hcp Co (P63/mmc) was studied in rev-vdW-DF2, where its lattice parameter along the a axis equals 2.476 Å and its lattice parameter c equals 4.000 Å. Measurements on Co (P63/mmc) find a = 2.507 Å (hcp, bulk).
cubic BaF2 (Fm-3m) was studied in revTPSS, where its E_form equals -3.87 eV atom⁻¹. As measured, it has a formation enthalpy of -4.146 eV/atom (298 K).
Within PBE0, Ni3Ti-type ZrPd3 is found to have an E_form of -0.99 eV atom⁻¹. As measured, it has a formation enthalpy of -338 kJ/mol.
Within r2SCAN+U, BaFe12O19 (P63/mmc) is found to have a net spin moment of 0.62 μB per atom. When BaFe12O19 (P63/mmc) is measured, the saturation moment per atom is 0.625 μB (M-type hexagonal ferrite (magnetoplumbite), 0 K).
Within r2SCAN, scheelite-type CaWO4 is found to have an electronic dielectric constant of 3.60. Experimentally, it has an electronic permittivity of 3.5 (single crystal, along c).
Within optB86b-vdW, B1 NbC is found to have a net spin moment of 0.00 μB per atom.
B4C (Cm) was studied in B3LYP, where its bulk modulus B equals 242 GPa. Experiment gives B4C (rhombohedral, R-3m) a bulk modulus of 254 GPa (298 K).
α-CoI2 (#164) was studied in BLYP (remark: it relaxed far from the starting structure), where its E_form equals -0.04 eV atom⁻¹. When CoI2 (P-3m1) is measured, the formation enthalpy is -21 kcal/mol, or -0.304 eV/atom (CdI2 type, 298 K).
CuFeSe2 (P-42m) (on the r2SCAN structure) was studied in r2SCANh, where its theoretical band gap Eg equals 1.42 eV.
spinel CdSc2S4 (at the r2SCAN geometry) was studied in QSGW with the vertex, where its theoretical smallest direct gap equals 2.55 eV. In the lab, it shows an optical gap of 2.3 eV (spinel, optical absorption).
Within LAK, hexagonal CrH (#194) is found to have an E_form of 0.08 eV atom⁻¹. Measurements on it find a formation enthalpy of -6 kJ/mol (298 to 423 K).
Within PBE0, rock-salt PbSe (#225) (remark: of the electrons alone, at long wavelengths) is found to have a refractive index of 3.93 and a Δn of 0.000. In the lab, it shows a refractive index of 4.8 (rock salt, 300 K).
inverse spinel MgIn2S4 (#74) was studied in r2SCAN, where its E_form equals -1.04 eV atom⁻¹.
YAG (Y3Al5O12) was studied in PBE, where its vL equals 8.28 km s⁻¹, its transverse sound velocity equals 4.80 km s⁻¹ and its θ_Debye equals 711 K. Experiment gives it a longitudinal speed of sound of 8.56 km/s (garnet), a transverse speed of sound of 4.95 km/s and a Debye temperature of 754 K (cubic, single crystal).
Within LDA, Ba2NiWO6 (Fm-3m) is found to have a volume per atom of 12.4 A^3/atom. In experiments on it, the volume is 13.12 Å³/atom (diffraction).
Within SCAN, CaMgSiO4 olivine is found to have a volume per atom of 12.0 A^3/atom. In experiments on CaMgSiO4 (Pnma), the volume is 12.20 Å³/atom (diffraction).
Ba2SmInTe5 (#36) was studied in r2SCAN0 (remark: 4f levels left out), where its theoretical band gap Eg equals 2.28 eV.
Within AM05, zinc-blende ZnS is found to have a volume per atom of 19.4 A^3/atom. Measurements on it find a volume of 19.09 Å³/atom (diffraction).
Tl2Te3 (#9) (r2SCAN+rVV10 optimized structure) was studied in G0W0 from PBE, where its theoretical smallest direct gap equals 1.00 eV. In the lab, Tl2Te3 (C2/c) shows a band gap of 0.7 eV (single crystal, conductivity and Hall effect).
Within B3LYP, manganocolumbite (MnNb2O6) (remark: of the electrons alone, at long wavelengths) is found to have a refractive index of 2.19 and a Δn of 0.119.
cubic Y2O3 (#206) was studied in revPBE, where its volume per atom equals 15.4 A^3/atom. Experiment gives Y2O3 (Ia-3) a volume of 14.87 Å³/atom (diffraction).
Within PET-OMATPES (a learned potential that was trained on r2SCAN), at its own relaxed structure and not DFT's, Zr2Co (I4/mcm) is found to have an E_form of -0.18 eV atom⁻¹. As measured, it has a formation enthalpy of -79.19 kJ/mol (298 K, direct synthesis calorimetry).
Within HSE06, double perovskite Ba2MgWO6 (Fm-3m) (remark: without LO-TO splitting) is found to have a highest optical phonon frequency at Γ of 832 1/cm. In experiments on it, the highest zone-centre phonon is 812 cm⁻¹ (powder, Raman).
Bi3O4Cl (#15) (at the r2SCAN geometry) was studied in LAK, where its theoretical smallest direct gap equals 3.23 eV.